Simulation summary

Crystal; Space group; Case; experiment; Method; Remark; Calculated direct band gap [eV]
Y2HfGeO7; Cm; 10 GPa; -; GGA-PBE; -; 2.428
cubic BaF2; Fm-3m; -; smallest direct gap = 11.0 eV (far-UV reflectance); GW (G0W0 from PBE); -; 9.604
Ba2TiSnO6; P4mm; uniaxial strain ∥ [110]: +1.5%; -; GGA-PBEsol; -; 2.941
Pb3ZrSn2O9; P-3m1; -; -; GGA-PBE; -; 2.686
caesium lead iodide (CsPbI3); Pm-3m; using the RbPbI3 cell parameters; -; GW (G0W0 from PBE); -; 1.878
Sn3GeTe4; R3m; biaxial ε∥ = -1.2%, (10-10) plane; -; GW (G0W0 from PBE); doubtful: the gap is so narrow that the bands may be crossed or inverted; 0.057
MgZn4O5; R3m; -; Zn0.8Mg0.2O (alloy, Fm-3m): smallest direct gap = 4.73 eV (film, abstract says band gap); DFT-LDA; -; 0.798
lonsdaleite (C); P63/mmc; +1% biaxial strain in the (0001) plane; unstrained C (diamond, Fd-3m): smallest direct gap = 7.12 eV (single crystal, 133 K, reflectance); GW (G0W0 from PBE); -; 6.515
bismuth selenide chloride (BiSeCl); Pnma; using the BiSCl cell parameters; -; DFT-LDA; -; 1.342
K4BeAs2; R-3m; -; -; HSE06@PBE; -; 1.616
CdZnSe2; R3m; biaxial ε∥ = +3%, (0001) plane; unstrained CdZnSe2 (alloy, F-43m): band gap = 2.1 eV (experimental value quoted from Adachi's 2009 compilation); GLLB-SC; -; 1.526
InGa7P8; P3m1; biaxial ε∥ = +1%, (0001) plane; -; HSE06@PBE; -; 1.606